First-principles data

Ruddlesden-Popper Ba2ZrO4 (I4/mmm), interstitial nitrogen atom / r²SCAN, against HSE06's band edges / donor transition level below the conduction band minimum: 2.54 eV / acceptor ionisation energy (E_A − E_V): 2.84 eV / energy separation between the deepest defect level and the nearest band edge: 2.07 eV
YIr3 (R-3m), species: O2 / r2SCAN / energy release (−ΔE) on reactive uptake of O2: 9.42 eV per molecule / gravimetric O2 uptake in the first step: 3.6 %
Li2Rh2C (P4/mmm) / r²SCAN+rVV10 / mean atomic volume: 12.6 Å³/atom
Ti5NbC3 (C2/m), (010) surface / r2SCAN / workfunction: 3.45 eV
MgTeO4 (P2/c) / r2SCAN / splitting between the lowest and next conduction bands at the conduction band minimum: 2.38 eV / minimum energy spacing between the highest and second-highest valence bands near the band edge: 0.13 eV / smallest principal effective mass of holes: 2.30 m_e / highest hole effective mass in any crystal direction: 8.29 m_e / abs(E_v↑ − E_v↓): 0.00 eV / splitting between the top two valence bands at the VBM: 0.87 eV
Sc3Ir4Zn (1 0 4) (P4/mmm) / r2SCAN / workfunction: 4.29 eV
Ti11Se4 (C2/m) / r2SCAN / mean atomic volume: 16.6 Å³/atom
Mg3TiNi2 (1 1 1) (Fd-3m) / RPBE / E_ad of C using RPBE: 1.89 eV
CsUO3F (0 0 1) (P21/m) / r2SCAN / E_vac − E_VBM: 5.93 eV
Hf(CN2)2 (Pbcn) / r²SCAN+rVV10 / ΔE_f: -0.65 eV atom⁻¹
CaHgO2 (R-3m) / G₀W₀@r²SCAN (with r²SCAN's spin-orbit coupling added) / theoretical min. direct gap (G0W0, incl. SOC): 4.79 eV / theoretical difference between the direct and fundamental band gaps (G0W0+SOC): 0.48 eV
Sr6Ge2O (P21/c) / r²SCAN+rVV10 / B_0: 30 GPa
scheelite-type BaWO4 (I41/a) / r²SCAN for the defects, against the other code's G0W0 band edges / p-type doping limit above the G0W0 VBM: 1.95 eV / n-type Fermi-level limit below the G₀W₀ conduction band edge: 1.34 eV
arsenopyrite-type RuSbS / a fit to the RPA's screening (on r²SCAN's bands) / range-separation parameter of the model dielectric function: 1.39 Å⁻¹
ErNiSn (Pnma) / r2SCAN / mean atomic volume: 19.7 Å³/atom [expt.: volume 19.88 Å³/atom (diffraction)]
Sr5Ti2N6 (P-1), neutral nitrogen vacancy defect, N-rich limit / r2SCAN / defect formation enthalpy ΔH_f: 3.24 eV